Computed values

Task: estimate the B3LYP result for wolframite InTaO4 (space group P2/c).
Answer: c33 309 GPa, c44 81.2 GPa and c66 66.5 GPa

Task: estimate the r²SCAN result for TlSe-type thallium indium diselenide.
Answer: c33 80.3 GPa, c44 11.7 GPa and c66 11.1 GPa
Experiment gives it a C33 of 83.54 GPa (single crystal, ultrasonic pulse-echo overlap), a C44 of 11.88 GPa (single crystal, ultrasonic pulse-echo overlap) and a C66 of 11.24 GPa (single crystal, ultrasonic pulse-echo overlap).

Task: estimate the BLYP result for beta-brass (CuZn) (space group Pm-3m).
Answer: c33 93.6 GPa, c44 59.3 GPa and c66 59.3 GPa
Measurements on it find a C44 of 82.4 GPa (experiment).

Q: What does r2SCAN+rVV10 give for lutetium oxide (space group Ia-3, cubic)?
A: The c33 is 251 GPa, the c44 is 83.7 GPa and the c66 is 83.7 GPa.

Q: What does BLYP give for zirconium silicon sulfide (space group P4/nmm, tetragonal)?
A: The c33 is 129 GPa, the c44 is 73.9 GPa and the c66 is 99.8 GPa.

Q: What does HSEsol give for filled skutterudite CeFe₄P₁₂ (space group Im-3, cubic)?
A: The c33 is 397 GPa, the c44 is 147 GPa and the c66 is 147 GPa.

Task: estimate the revPBE+D3 result for zinc-blende GaSb (space group F-43m).
Answer: c33 81.0 GPa, c44 40.6 GPa and c66 40.6 GPa
In the lab, it shows a C44 of 43.4 GPa.

Q: What does revPBE+D3 give for tausonite (strontium titanate)?
A: The c33 is 331 GPa, the c44 is 113 GPa and the c66 is 113 GPa.
When it is measured, the C44 is 123.6 GPa (cubic, single crystal).

Q: What does HSE give for aluminum tungstate (space group Pbcn, orthorhombic)?
A: The c33 is 149 GPa, the c44 is 53.5 GPa and the c66 is 38.6 GPa.

Q: What does r2SCAN0 give for cubic cadmium fluoride?
A: The c33 is 200 GPa, the c44 is 26.0 GPa and the c66 is 26.0 GPa.
When it is measured, the C44 is 21.8 GPa (cubic).

Task: estimate the revTPSS result for cubic Laves phase ZrCr₂.
Answer: c33 267 GPa, c44 62.6 GPa and c66 62.6 GPa

Q: What does GGA-PBE give for RuB2-type osmium diboride?
A: The c33 is 756 GPa, the c44 is 194 GPa and the c66 is 192 GPa.

Q: What does revPBE+D3 give for chalcopyrite zinc silicon phosphide?
A: The c33 is 144 GPa, the c44 is 73.7 GPa and the c66 is 71.6 GPa.

Q: What does r²SCAN give for alpha-zirconium?
A: The c33 is 169 GPa, the c44 is 33.8 GPa and the c66 is 45.4 GPa.
As measured, it has a C33 of 171.6 GPa (α, single crystal, 73 K), a C44 of 32 GPa (hcp, single crystal, 298 K) and a C66 of 43.2 GPa (α, single crystal, 73 K).

Q: What does PBE+D3 give for hexagonal WC (space group P-6m2)?
A: The c33 is 981 GPa, the c44 is 318 GPa and the c66 is 244 GPa.
Measurements on it find a C33 of 972 GPa (single crystal) and a C44 of 328 GPa (single crystal).

Q: What does GGA-PBE give for B1 ytterbium arsenide?
A: The c33 is 143 GPa, the c44 is 16.2 GPa and the c66 is 16.2 GPa.
In experiments on it, the C44 is 47 GPa (NaCl structure, single crystal, Brillouin scattering).

Q: What does LAK give for rock-salt europium sulfide (space group Fm-3m, cubic)?
A: The c33 is 135 GPa, the c44 is 29.8 GPa and the c66 is 29.8 GPa.
As measured, it has a C44 of 27 GPa (ultrasonic velocity).

Q: What does BLYP give for phenacite (beryllium silicate)?
A: The c33 is 366 GPa, the c44 is 88.6 GPa and the c66 is 91.9 GPa.
Measurements on it find a C33 of 391 GPa and a C44 of 91.4 GPa.

Q: What does MS2 give for brucite Mg(OH)2 (space group P-3m1)?
A: The c33 is 58.4 GPa, the c44 is 26.7 GPa and the c66 is 60.4 GPa.
Measurements on Mg(OH)2 (P-3m1) find a C33 of 46.3 GPa (brucite, trigonal, single crystal, 300 K, Brillouin scattering) and a C44 of 21.7 GPa (brucite, trigonal, single crystal, 300 K, Brillouin scattering).

Task: estimate the GGA-PBEsol result for pyrochlore ytterbium titanate.
Answer: c33 332 GPa, c44 93.4 GPa and c66 93.4 GPa

Q: What does rVV10 give for erbium (space group P6₃/mmc, hexagonal)?
A: The c33 is 93.3 GPa, the c44 is 28.6 GPa and the c66 is 29.5 GPa.
In the lab, it shows a C33 of 84.7 GPa (single crystal) and a C44 of 27.53 GPa (hcp, 300 K).

Task: estimate the HSE result for rock-salt yttrium antimonide.
Answer: c33 154 GPa, c44 28.1 GPa and c66 28.1 GPa

Q: What does LDA give for ZrSiO4 (space group I41/amd)?
A: The c33 is 492 GPa, the c44 is 108 GPa and the c66 is 46.7 GPa.
Experimentally, ZrSiO4 (I41/amd) has a C33 of 489.6 GPa (zircon), a C44 of 113.3 GPa (zircon) and a C66 of 48.5 GPa (zircon, single crystal, nonmetamict).

Q: What does revPBE+D3 give for lithium metagermanate (space group Cmc2₁, orthorhombic)?
A: The c33 is 134 GPa, the c44 is 50.8 GPa and the c66 is 35.4 GPa.

Task: estimate the r²SCAN result for α-aluminum oxyhydroxide.
Answer: c33 262 GPa, c44 101 GPa and c66 134 GPa

Q: What does OFR2 give for rock-salt YbS (space group Fm-3m)?
A: The c33 is 193 GPa, the c44 is 42.2 GPa and the c66 is 42.2 GPa.

Task: estimate the r2SCAN+rVV10 result for Nb (space group Im-3m).
Answer: c33 258 GPa, c44 13.7 GPa and c66 13.7 GPa
Experiment gives Nb (Im-3m) a C44 of 28.73 GPa (bcc, single crystal, 300 K, adiabatic).

Q: What does vdW-DF-cx give for B6O (space group R-3m)?
A: The c33 is 455 GPa, the c44 is 173 GPa and the c66 is 225 GPa.

Q: What does PBE0 give for ThMn12-type titanium beryllide?
A: The c33 is 346 GPa, the c44 is 143 GPa and the c66 is 125 GPa.

Q: What does r2SCAN+D3 give for monazite-(Nd) (neodymium phosphate)?
A: The c33 is 214 GPa, the c44 is 58.7 GPa and the c66 is 55.5 GPa.

Task: estimate the GGA-PBEsol result for C15 ZrMo2 (space group Fd-3m).
Answer: c33 271 GPa, c44 66.2 GPa and c66 66.2 GPa

Task: estimate the rVV10 result for orthorhombic BeSiN2 (space group Pna21).
Answer: c33 503 GPa, c44 156 GPa and c66 183 GPa